Computed values

At the optB88-vdW level, TiO₂-II shows a computed band gap of 2.63 eV. Experimentally, TiO2 (Pbcn) has a band gap of 3.18 eV (powder, nanostructure, valence-loss EELS and UV-VIS diffuse reflectance). According to DFT (PBE), LiPb₂O₆I (space group No. 225) has a computed smallest direct gap of 2.343 eV.